DFT results

tetragonal Nb₅CN₄ (I4/m) / GGA-PBE / lowest optical phonon at the zone centre (negative if imaginary): 93.39 cm⁻¹
rhombohedral AgGaNBr(112̄0) surface (R3m), film 6.7 angstroms in thickness / PBE+D3 / ionization potential: 5.69 eV
C54 TiGe2 (Fddd), (001) surface, 11.0 Å film / GGA-PBE / mean distance to the nearest neighbour: 2.640 Å / distance between the film's outermost nuclei: 9.092 Å / shortest distance between two atoms: 2.583 Å
Ta3TiC4 (C2/m), S substituting for C (next to 5 Ta and 1 Ti), 25% S / GGA-PBEsol / lattice constant a: 10.79 Å / lattice constant b: 3.195 Å / lattice constant c: 5.637 Å / mean distance from the doped site to its 6 nearest neighbours: 2.487 Å / change in volume per atom: 11.08 %
trigonal HfSiC₂ (P3m1), neutral hafnium monovacancy (site 1 of 3), relative to the pure elements, supercell of 36 atoms / GGA-PBEsol / defect formation energy: 7.64 eV
CrSn2 (P6422), (0001) surface, 5.0 Å film / LDA (remark: doubtful: it includes the strain energy of another functional's geometry) / surface energy: 0.77 J/m²
rhombohedral PbSnSeTe (R3m) / GGA-PBEsol / calculated gap between filled and empty levels: 0.117 eV
orthorhombic tridymite (SiO2) (C2221) / LDA / calculated smallest direct gap: 6.167 eV [measured: SiO2 (P42/mnm): optical gap = 8.75 eV (single crystal, 290 K, optical absorption threshold)]